Simulation summary

ZrN (zirconium mononitride) in P6$_{3}$/mmc, #194, phosphorus-on-nitrogen substitution (PN), 12.5% P-doped by PBE => lattice constant a 3.270 Å, lattice constant c 5.812 Å, mean distance from the doped site to its 6 nearest neighbours 2.479 Å, change in volume per atom 6.655 %
GaAlPSb in R3m, Te substituting for Sb (next to 1 Al and 3 Ga), 1 in 8 by PBEsol => density of states within about 0.4 eV of the Fermi level 0.127 states/eV per atom
LiZnP, (110) film, about 8 Å thick, with Cu for the outermost Li by PBEsol => ionization energy 4.6 eV
RbF, (001) film, about 11 Å thick, with K for the outermost Rb by LDA => mean distance to the nearest neighbour 2.598 Å, height between the outermost atoms 7.977 Å, distance from a replaced site to the nearest atom of the rest of the film 2.550 Å
W$_{2}$Mo in Fmmm, #69, (001) slab, 13.4-Å-thick slab by r2SCAN => density of states within about 0.2 eV of the Fermi level 0.553 states/eV per atom
AlGa$_{5}$As$_{6}$ in Cm, #8, (010) slab, 18.3-Å-thick slab by HSE06@PBE => computed smallest direct gap 1.424 eV
covellite copper monosulfide in P6$_{3}$/mmc, #194 by PBE => lattice constant a 3.809 Å, lattice constant c 16.50 Å; vs experimental value: a = 3.792, c = 16.34 Å (covellite, 298 K, X-ray diffraction)
ordered Sn$_{0.5}$Ge$_{0.5}$S$_{2}$ in P2/m, #10, 2D slab, layer count 2 by PBE+D3(BJ) => ionization energy 6.5 eV
AlPO4 in P21, (001) surface, 9.0 Å film by PBE0@PBE => ionization energy 9.5 eV
ordered Hf$_{0.5}$Zr$_{0.5}$Zn in Cmm2, #35 by PBE+SOC => density of states within about 0.4 eV of the Fermi level 0.656 states/eV per atom
TaWS$_{3}$Se in P3m1, #156, neutral selenium vacancy (VSe), 24-atom supercell, referenced to the pure elements by PBE+D3(BJ) => formation energy 3.2 eV
TaNbSe8 in P422 by r2SCAN (remark: doubtful: it includes the strain energy of another functional's geometry) => formation energy -0.6 eV per atom
Fe$_{2}$AsI in P4mm, #99 by PBE+D3(BJ) => formation energy 0.0 eV per atom
B2 iron rhodium, (110) slab, 8.5-Å-thick slab by PBE => work function 4.8 eV
P-gold monobromide, 2D slab, 1 layer thick by PBE+D3(BJ) => hole mass (harmonic mean over directions) 0.543 m_e
MnBi (manganese bismuth) in P6$_{3}$/mmc, #194, (10$\bar{1}$0) slab, 3.7-Å-thick slab by PBE => mean distance to the nearest neighbour 2.804 Å, distance between the film's outermost nuclei 2.174 Å, shortest distance between two atoms 2.804 Å
Mg$_{4}$CaZnCl$_{12}$, 2D slab by MACE-MPA-0 (machine-learned potential) => energy of mixing from Mg2CaCl6 and Mg2ZnCl6 as such sheets 3.815 meV/atom
SrCaNbTiO$_{6}$ in Pmmm, #47 by r2SCAN+rVV10 (remark: doubtful: it includes the strain energy of another functional's geometry) => formation energy -3.3 eV per atom
wurtzite Si$_{0.5}$Ge$_{0.5}$, phosphorus-on-germanium substitution (PGe), on 1 of 24 sublattice sites by PBE (remark: doubtful: it includes the strain energy of another functional's geometry) => substitution energy 0.3 eV
AuYS$_{2}$ in P3m1, #156 by r2SCAN => volume 24 Å³ per atom
face-centered cubic palladium by PBE => volume 15 Å³ per atom; vs experimental value: volume 14.75 Å³/atom (diffraction)
InAlO3 in Cm by PBE+D3(BJ) (remark: doubtful: it includes the strain energy of another functional's geometry) => formation energy -2.2 eV per atom
GeCrTe$_{3}$ in R$\bar{3}$, #148, 2D slab, layer count 2 by LDA => largest spin moment on one atom 3.456 μB
Pt$_{3}$Pd$_{2}$ in C2/m, #12, (001) slab, 4.4-Å-thick slab by PBEsol => mean distance to the nearest neighbour 2.671 Å, distance between the film's outermost nuclei 3.318 Å, shortest distance between two atoms 2.662 Å
B20 nickel monosilicide in P2$_{1}$3, #198, neutral hydrogen in an interstitial position (H$_{i}$), supercell of 32 atoms by PBE => density of states within about 0.4 eV of the Fermi level 0.369 states/eV per atom
HfNiGeSi in P2$_{1}$/m, #11, (010) slab, 5.5-Å-thick slab by r2SCAN => density of states within about 0.2 eV of the Fermi level 0.640 states/eV per atom
ordered Hf$_{0.75}$Ti$_{0.25}$S$_{0.25}$Se$_{1.75}$ in Cm, #8 by PBE+D3(BJ) => lattice constant a 11.99 Å, lattice constant b 7.295 Å, lattice constant c 8.705 Å, density 7.025 g/cm³, mean distance to the nearest neighbour 2.563 Å, β of the conventional cell 133.5 °
TiN (titanium mononitride), slab model of the (11$\bar{2}$0) surface, ~7 Å thick, outermost Ti replaced by Cr by PBEsol => magnetic moment 0.4 μB per atom
AlGa3TeSeS2, sheet by HSE06@PBE (remark: doubtful) => ionization energy 5.6 eV
TaN in P-62m, (10-10) surface, 16.5 Å film by PBEsol => density of states within about 0.2 eV of the Fermi level 0.248 states/eV per atom
Sr$_{2}$TiRuO$_{6}$ in I4/m, #87 by MACE-MPA-0 (machine-learned potential) => formation energy -2.6 eV per atom
dhcp aluminum in P6$_{3}$/mmc, #194 by r2SCAN => density of states within about 0.4 eV of the Fermi level 0.377 states/eV per atom